How well do first-principles methods describe Ag3AuSe2 (I4132)?

Lattice constant a
- calculated, DFT (r2SCAN): 10.03 Å
- lab: 9.967 Å (β (fischesserite, cI48), natural mineral)
- lab: 9.961 Å (powder X-ray diffraction)
- lab: 9.974 Å (cubic, petzite type, X-ray powder diffraction)

Density
- calculated, r2SCAN+rVV10: 9.16 g/cm³
- calculated, DFT (r2SCAN): 8.92 g/cm³
- calculated, hybrid DFT (HSE06): 8.76 g/cm³
- lab: 9.1 g/cm³ (fischesserite, X-ray density)